A15 trichromium silicide
functional: PET-OMAD-S (machine-learned potential)
mean atomic volume: 11.1 Å^3/atom
lab value: volume 11.81 Å³/atom (diffraction)

PbSi4C4Sn [P3m1, No. 156], on the lattice of GeSi4C4Sn
functional: HSE06
density of electronic states g(E) within roughly 0.2 eV on either side of the Fermi level: 0.261 states/eV per atom

strontium stannate [C2/m, No. 12], on the lattice of CaSnO3
functional: PBEsol
minimum optical phonon frequency ω_min at the Γ point (imaginary modes negative): 73.48 1/cm
mean electronic dielectric constant ε_∞: 3.980
polarization-averaged long-wavelength refractive index: 1.995

Sn4Te5 [I4/m, No. 87]
functional: PBEsol
mean atomic volume: 31.6 Å^3/atom

RuCoPbO6 [P312], at 8 GPa
functional: HSE06
remark: doubtful
calculated band-gap energy: 1.18 eV

Y3ZnHgIn [I4/mmm, No. 139]
functional: PET-OMat-S (machine-learned potential)
G_Hill: 24.78 GPa
VRH Young's modulus: 65.22 GPa
frequency of the highest optical mode at Γ in the computed cell: 171.2 1/cm
energy relative to the composition-weighted average of Y3Zn2In and Y3Hg2In in their P4/mmm forms: 14.28 meV atom⁻¹
ν (Hill average): 0.316
longitudinal sound velocity v_l (polycrystalline): 3.601 km/s

manganese aluminum [Pm-3m, No. 221], +2% biaxial strain in the (111) plane, other dimensions held
functional: r²SCAN
calculated band-gap energy: 0.00 eV

2H-MoTe2 [P63/mmc], +2% biaxial strain in the (0001) plane
functional: LDA (VWN)
calculated band-gap energy: 0.58 eV
lab value: unstrained MoTe2 (2H hexagonal, P63/mmc): band gap 0.83 eV

In2Al3N5 [R-3m, No. 166], -1% uniaxial strain along [11-20]
functional: r²SCAN
mean atomic volume: 9.9 Å^3/atom

ScAl4Sb2P3 [P1]
functional: r²SCAN
hole conductivity effective mass (directional harmonic mean): 0.625 mₑ
G_Hill: 27.72 GPa
VRH Young's modulus: 73.25 GPa
frequency of the highest optical mode at Γ in the computed cell: 412.8 1/cm
energy relative to the composition-weighted average of ScAl4P5 and ScAl4Sb5 in their I-4 forms: 37.70 meV atom⁻¹
ν (Hill average): 0.321

TiPt3 [I4/mmm], on the lattice of TiAl3
functional: PBEsol
density of electronic states g(E) within roughly 0.2 eV on either side of the Fermi level: 0.663 states/eV per atom
mean Fermi velocity ⟨v_F⟩: 3.329 10⁵ m/s
orientationally averaged unscreened plasma frequency: 4.242 eV
ω_p (basal plane): 4.081 eV
Drude plasma energy ħω_p along the c axis: 4.548 eV
direction-averaged resistivity scaling figure of merit (ρ_0λ): 13.12 10⁻¹⁶ Ω m²

InGa2P2Sb [Cm, No. 8]
functional: PET-OMat-S (machine-learned potential)
mean atomic volume: 25.7 Å^3/atom